First-principles data

r2SCAN+rVV10 run on MgKSb in P4/nmm finished: E_f = -0.74 eV/atom
r²SCAN run on WSi in P4/nmm, spin-unpolarized finished: E_f = -0.23 eV/atom
r²SCAN run on PuFe2 in Fd-3m finished: E_f = -0.01 eV/atom [experiment: PuFe2 (ζ): formation enthalpy -27.3 kJ/mol]
r²SCAN run on CaCdVO3Te in P21 finished: E_f = -2.21 eV/atom
r²SCAN run on niobium dioxide (NbO₂) in P4̄2₁m, spin-unpolarized finished: E_f = -2.76 eV/atom [experiment: NbO2 (I41/a): formation enthalpy -796 kJ/mol (298 K, thermochemical tables)]
r2SCAN+rVV10 run on SnCuPt₃Ge₃ in Pm finished: E_f = -0.33 eV/atom
r²SCAN run on InGa3N4 in Pmn21 finished: E_f = -0.50 eV/atom
r2SCAN+rVV10 run on manganese disulfide (MnS₂) in R3̄m finished: E_f = -0.80 eV/atom [experiment: MnS2 (Pa-3): formation enthalpy -210 kJ/mol (298 K, thermochemical tables)]
GGA-PBEsol run on Be₈Cu₃Co₅ in Pm3̄m finished: E_f = -0.28 eV/atom
r2SCAN+rVV10 run on ScHfC₂N₅ in Cc finished: E_f = -0.89 eV/atom
r2SCAN+rVV10 run on MnAs₂Te₄ in R3̄m finished: E_f = -0.12 eV/atom
r²SCAN run on Hf3B in P-3m1 finished: E_f = -0.37 eV/atom
r²SCAN run on Ba₂Sr₃B₃O₉Cl in C222₁ finished: E_f = -3.06 eV/atom
r²SCAN run on MoVN₂ in P6₃/mmc finished: E_f = -0.82 eV/atom
r²SCAN run on Cu₃V₅Nb₂ in P3m1 finished: E_f = 0.01 eV/atom
r2SCAN+rVV10 run on BiNbO3 in P21/c finished: E_f = -2.19 eV/atom